PBE predicts that SnPdAg₂ (space group Pm) ((001)-plane biaxial strain: +2%) has a cell volume per atom of 18.6 Å³ per atom.
PBE predicts that zinc-blende aluminium phosphide (space group F-43m) ([110] axis strained uniaxially by +3.6%) has a cell volume per atom of 21.2 Å³ per atom.
PBE gives GaAlAsSb (space group Pmm2) (+1% uniaxial strain along [100]) a cell volume per atom of 26.9 Å³ per atom.
PW91 gives MgAg₄Ge (space group P-6m2) a cell volume per atom of 18.2 Å³ per atom.
Stillinger-Weber (force field) gives wurtzite zinc sulphide ((10-10)-plane biaxial strain: +2%) a cell volume per atom of 20.1 Å³ per atom. When unstrained ZnS (P63mc) is measured, the volume is 19.81 Å³/atom (diffraction).
SevenNet-0 (machine-learned potential) predicts that Fe₃Zr₂Ge (space group P6₃/mmc) ([0001] axis strained uniaxially by +2%) has a cell volume per atom of 15.1 Å³ per atom.
PBEsol predicts that BaSrTi₂O₆ (BST50) (space group P4/mmm) has a cell volume per atom of 12.2 Å³ per atom.
PBEsol predicts that Mn₂SrAs₂ (space group P-3m1) ((0001)-plane biaxial strain: +1%) (remark: not the ground state) has a cell volume per atom of 20.0 Å³ per atom.
PBE+D3(BJ) predicts that PtHfS₄ (space group P2/m) has a cell volume per atom of 19.8 Å³ per atom.
PBE predicts that InTiZrN (space group P-6m2) ((0001)-plane biaxial strain: -0.75%) has a cell volume per atom of 16.0 Å³ per atom.
EAM (force field) gives NiCoFe₁₄ (space group Cmmm) ((001)-plane biaxial strain: +1%) a cell volume per atom of 11.8 Å³ per atom.
rev-vdW-DF2 gives IrLaP (space group I4₁md) ((110)-plane biaxial strain: -2.25%) a cell volume per atom of 20.4 Å³ per atom.
MACE-MPA-0 (machine-learned potential) predicts that InCuCo (space group P3m1) has a cell volume per atom of 14.4 Å³ per atom.
SevenNet-l3i5 (machine-learned potential) predicts that SnGePbSiO₈ (space group Imm2) has a cell volume per atom of 11.1 Å³ per atom.
PBEsol gives BaB₂ZrO₆ (space group R-3) a cell volume per atom of 13.0 Å³ per atom. Experimentally, BaB2ZrO6 (R3c) has a volume of 13.07 Å³/atom (diffraction).
MACE-MPA-0 (machine-learned potential) predicts that ScTiLa₂O₆ (space group P4/mmm) has a cell volume per atom of 12.9 Å³ per atom.
PBE predicts that NbTa₂Si₆ (space group C222) has a cell volume per atom of 14.7 Å³ per atom.
PBE gives SnSi₃ (space group Fmm2) a cell volume per atom of 25.2 Å³ per atom.
PBEsol gives Ag₅AsBr₂ (space group R-3m) a cell volume per atom of 22.2 Å³ per atom.
PBE+rVV10L predicts that ZrCdO₂Br₂ (space group P4mm) has a cell volume per atom of 19.6 Å³ per atom.
PBE gives Mn6InGaC2 (space group P4/mmm) a cell volume per atom of 11.7 Å³ per atom.
PBE predicts that Al₂LaCsGe₂ (space group Pmm2) ((001)-plane biaxial strain: +1.2%) has a cell volume per atom of 28.5 Å³ per atom.
r²SCAN predicts that zinc-blende cadmium sulphide has a cell volume per atom of 25.3 Å³ per atom. Experimentally, it has a volume of 24.81 Å³/atom (diffraction).
PBEsol gives Ga₂Al₂P₃As (space group Pm) (pressurized to 1.5 GPa) a cell volume per atom of 20.5 Å³ per atom.
RPBE predicts that cubic SrSnO3 (space group Pm-3m) has a cell volume per atom of 14.2 Å³ per atom. Experimentally, SrSnO3 (Pnma) has a volume of 13.07 Å³/atom (diffraction).
MACE-MPA-0 (machine-learned potential) gives Nb₄HfN₅ (space group I4/mmm) ([001] axis strained uniaxially by -0.75%) a cell volume per atom of 11.2 Å³ per atom.
PET-OMat-S (machine-learned potential) gives Li2GeTeO6 (space group R3) (-0.5% biaxial strain in the (11-20) plane) a cell volume per atom of 9.7 Å³ per atom.
r²SCAN gives In₄P₂AsSb (space group Cm) a cell volume per atom of 28.7 Å³ per atom.
LDA gives Ga₃InTeSe₃ (space group P3m1) a cell volume per atom of 25.8 Å³ per atom.
PBE gives Mg₂ScSe₃F (space group P-6m2) ((0001)-plane biaxial strain: +3%) a cell volume per atom of 19.5 Å³ per atom.
GFN1-xTB (tight binding) gives SiGe₃ (space group R3m) a cell volume per atom of 23.7 Å³ per atom.
r2SCAN+D4 gives AgBr (silver(I) bromide) (space group Fm-3m) a cell volume per atom of 23.8 Å³ per atom. Experiment gives it a volume of 24.04 Å³/atom (diffraction).